Within HSE12s, a (10-10)-oriented NaTl<sub>2</sub>CrCl<sub>6</sub> surface (P-3m1) (17.9 Å thick) is found to have a conduction band minimum below the vacuum level of 3.44 eV.
Within LDA+U, LiNiPO4 (Cmcm) is found to have a largest single-site spin moment (m<sub>max</sub>) of 1.734 μ_B. Experimentally, LiNiPO4 (Pnma) has an ordered moment of 2.2 μB (for Ni, give or take 0.2, at 5 K, by neutron diffraction, on a single crystal).
Within MS-PBEl, a (010)-oriented SrTaF<sub>7</sub> surface (P2<sub>1</sub>/m) (7.2 Å thick) is found to have a calculated bandgap energy of 6.16 eV.
Br substituting for O in LiNbO3-type ZnSnO3 (R3c) (1 in 24) was studied in r²SCAN, where its lattice constant a equals 5.345 Å, its cell parameter along the c axis equals 14.43 Å, its doped-site bond distance d<sub>avg</sub>, averaged over the 4 nearest neighbours equals 2.560 Å and its relative variation of the volume per atom equals 5.866 %.
Within r2SCAN+D3(BJ), Sb substituting for Sn in Mg3CdSn2O8 (C2/m) (1 in 4) (remark: doubtful: it includes the strain energy of another functional's geometry) is found to have a substitution energy of 2.18 eV.
Within r²SCAN, a (110)-oriented Nb<sub>3</sub>MoRu surface (Cmcm) (8.7 Å thick) is found to have a surface energy of 2.84 J/m^2.
Hf8Sn (I4/mmm) was studied in PET-OMat-S (machine-learned potential), where its C<sub>44</sub> equals 67.88 GPa, its Poisson's ratio (Voigt–Reuss–Hill average) equals 0.294, its isotropic aggregate V<sub>P</sub> equals 3.600 km s⁻¹, its isotropic aggregate V<sub>S</sub> equals 1.943 km s⁻¹ and its elastic Debye temperature θ<sub>D</sub> equals 229.5 K.
Within HSE06, substitutional Pb on the Tl site (Pb<sub>Tl</sub>) in Pd<sub>2</sub>TlSe<sub>3</sub> (P-3m1) (1 out of 6) (remark: doubtful: it includes the strain energy of another functional's geometry) is found to have a substitution energy of 0.58 eV.
Substitutional Sn on the Ge site (Sn<sub>Ge</sub>) in ZrPtGe (P6<sub>3</sub>mc) (1 out of 12) was studied in SCAN+rVV10 (remark: doubtful: it includes the strain energy of another functional's geometry), where its substitution energy equals 0.54 eV.
ordered RaI<sub>0.5</sub>Br<sub>3.5</sub> (P1) was studied in r²SCAN, where its atomic volume equals 37.3 A^3/atom.
SrS<sub>3</sub> (Aea2) was studied in r²SCAN, where its atomic volume equals 25.2 A^3/atom.
HfCoAl (P-62m) was studied in r2SCAN+rVV10, where its atomic volume equals 15.0 A^3/atom.
Within PBEsol+DMFT, a (110)-oriented Fe<sub>2</sub>Si surface (P4/mmm) (7.8 Å thick) is found to have a highest long-lived on-site d-electron moment in the paramagnetic (PM) phase of 2.412 μ_B and a largest equal-time local magnetic moment of any d shell of 2.681 μ_B.
A neutral Ga vacancy (site 3 of 5) in Ca2Ga7Ge (P-4m2) (30-atom cell) was studied in LDA, where its average DOS within approximately ±0.4 eV of the Fermi level equals 0.314 states/eV per atom.
Within r2SCAN+SOC, a neutral Rh-site vacancy (V<sub>Rh</sub>) (12-fold site) in Rh<sub>3</sub>Ge<sub>2</sub> (P-3m1) (supercell of 30 atoms) (remark: doubtful) is found to have an average DOS within approximately ±0.4 eV of the Fermi level of 0.307 states/eV per atom.
A neutral Nb-site vacancy (V<sub>Nb</sub>) (next to 4 C and 2 N) in Ti<sub>3</sub>Nb<sub>2</sub>CN<sub>4</sub> (I4mm) (supercell of 50 atoms) was studied in r²SCAN, where its average DOS within approximately ±0.4 eV of the Fermi level equals 0.334 states/eV per atom.